{"compound": "InGa2P2As", "space_group": "Imm2, #44", "method": "HSE06@PBE", "computed smallest direct gap [eV]": 1.161}
{"compound": "TiZrN2", "space_group": "P-6m2", "method": "LAK", "remark": "doubtful", "mean Fermi velocity [10⁵ m/s]": 4.013}
{"compound": "CsAuBr2Cl", "space_group": "Cm, #8", "system": "under biaxial strain of -2% in the (100) plane", "method": "GGA-PBEsol", "energy relative to the unstrained cell [meV/atom]": 3.000, "mean in-plane stress, positive in tension [GPa]": -0.751}
{"compound": "Ge2SbInTe5", "space_group": "P3m1", "method": "DFT-LDA", "remark": "doubtful: it includes the strain energy of another functional's geometry", "formation energy [eV/atom]": -0.1}
{"compound": "Ti3Pt2NiGe3", "space_group": "I-4m2, #119", "system": "+3.6% biaxial (001) strain at constant perpendicular cell length", "method": "r²SCAN", "energy relative to the unstrained cell [meV/atom]": 42.41, "mean in-plane stress, positive in tension [GPa]": 10.65}
{"compound": "W5Mo2", "space_group": "Fmmm, #69", "system": "+3.6% uniaxial strain parallel to [010]", "method": "MACE-MPA-0 (machine-learned potential)", "volume [Å³/atom]": 16}
{"compound": "ferrous sulfide (FeS)", "space_group": "P4/nmm, #129", "system": "under 2 GPa", "method": "GGA-PBEsol", "remark": "doubtful", "lattice constant a [Å]": 3.544, "lattice constant c [Å]": 4.808, "density [g/cm³]": 4.833, "mean distance to the nearest neighbour [Å]": 2.150, "mean distance from the Fe site to its 8 nearest neighbours [Å]": 2.328, "measured": "FeS (mackinawite, P4/nmm) at ambient pressure: density 4.3 g/cm³ (natural mineral, minor Ni, calculated from X-ray cell); FeS (tetragonal P4/nmm) at ambient pressure: a = 3.679, c = 5.032 Å (single crystal, 300 K, X-ray diffraction)"}
{"compound": "Zn4Si3GeN8", "space_group": "P1, #1", "method": "r²SCAN", "lattice constant a [Å]": 5.066, "lattice constant b [Å]": 5.289, "lattice constant c [Å]": 6.301, "density [g/cm³]": 5.216, "mean distance to the nearest neighbour [Å]": 1.821}